Calculated properties

crystal  symmetry  case  functional  theoretical band gap [eV]  experiment
Cs2Na2SeTe  P4mm  -  HSE06 hybrid DFT  2.95  -
BaBi3(111) surface  Pm-3m  film thickness 8.8 Å  HISS  0.00  -
Y2C electride(11-20) surface  R-3m  film thickness 8.9 Å  r2SCAN meta-GGA  0.00  bulk Y2C (R-3m): band gap 0 eV (metallic, no gap)
Cd3STe2(11-20) surface  P3m1  film thickness 11.1 Å  HISS  2.32  -
3R-WS2  R3m  -  HSE06+D3(BJ)  1.59  optical gap 2.07 eV (3R)
Heusler TiNi2Ga  Fm-3m  (110) surface, 4.1 Å film  r2SCAN meta-GGA  0.00  -
Sc2SiGeO7  P2_1  -  HSE06 hybrid DFT  6.57  -
Cu7PtAu  Imm2  -  DFT (PBEsol)  0.00  -
Na2ScO6I(11-20) surface  R-3  film thickness 5.5 Å  HISS  3.69  -
Ca4LaSe5(100) surface  I4/mmm  film thickness 8.3 Å  HSE06 hybrid DFT  0.00  -
HfCuGe2(100) surface  P4/nmm  film thickness 5.6 Å  HISS+SOC  0.00  bulk HfCuGe2 (P4/nmm): band gap 0 eV (a metal, no gap)
Ca5Ag4Zn  -  (101)-oriented slab, approx. thickness: 7 Å, orientation: {510} (parent cubic basis), substitution: Cu for outermost Ag  HISS+SOC  0.00  -